Computed values

A neutral Al self-interstitial in hexagonal CaAl2Si2 in P6_3/mmc (30-atom cell, from the pure elements) was studied in PET-OMAD-S (machine-learned potential), where its defect formation enthalpy ΔH_f equals 1.04 eV. MgNi2In in P63/mmc was studied in optB86b-vdW, where its N(E) within ~0.2 eV of E_F equals 0.600 states/eV per atom. Within r2SCAN meta-GGA, a neutral Al vacancy defect (site 5 of 6) in trigonal ordered Ga0.25Al0.75As in P3m1 (64-atom cell, from the pure elements) is found to have a defect formation enthalpy ΔH_f of 4.30 eV. Within r2SCAN+rVV10, a neutral Mo vacancy (site 1 of 3) in Mo3VSe4Te4 in P3m1 (36-atom cell, from the pure elements) is found to have a defect formation enthalpy ΔH_f of 4.12 eV. BaMn2C2 in I4/mmm was studied in PBEsol+DMFT, where its maximum PM-phase persistent d-shell moment equals 0.672 μB, its largest unscreened (instantaneous) d-shell local moment equals 1.964 μB and its quasiparticle mass renormalization equals 1.822. A neutral S vacancy defect (site 6 of 8) in trigonal VMo2TaS8 in P3m1 (36-atom cell, from the pure elements) was studied in PET-OMat-S (machine-learned potential) (remark: doubtful: it includes the strain energy of another functional's geometry), where its defect formation enthalpy ΔH_f equals 2.43 eV. chalcopyrite AgInSe2 was studied in GGA-PBEsol, where its atomic volume equals 27.3 Å^3/atom. Measurements on AgInSe2 (I-42d) find a volume of 27.00 Å³/atom (diffraction). the hexagonal U2Co3Si(10-10) surface in P6_3/mmc (4.4 Å film) was studied in rVV10, where its N(E) within ~0.2 eV of E_F equals 1.740 states/eV per atom, its spin polarisation in the vicinity of the Fermi level equals 44.04 % and its highest spin magnetic moment among all atomic sites equals 1.698 μB. Within r2SCAN meta-GGA, a neutral Ca vacancy defect in tetragonal SrCaIr2Si2 in P4mm (24-atom cell) is found to have a mean radial displacement of the defect's first coordination shell (positive outward) of -0.011 Å and a greatest distance moved by any host atom of 0.025 Å. The (10-10) surface of Y3PdZn3Ge2 in P-62m (5.9 Å film) was studied in r2SCAN meta-GGA, where its mean nearest-neighbour distance equals 2.725 Å, its vertical distance between the film's topmost and bottommost nuclei equals 4.857 Å and its minimum atomic pair distance r_min equals 2.634 Å. BaSr3O8 in Pmm2 was studied in SevenNet-0 (machine-learned potential), where its E_f equals -1.86 eV atom⁻¹. orthorhombic Hf3Ir2PdZnIn2 in Amm2 was studied in r2SCAN meta-GGA, where its reflectance R at λ = 589 nm equals 50.91 %, its refractive index at a wavelength of 589 nm equals 3.967, its extinction coefficient κ (λ = 589 nm) equals 2.766, its refractive index at a wavelength of 193 nm equals 1.467 and its extinction coefficient κ (λ = 193 nm) equals 2.364.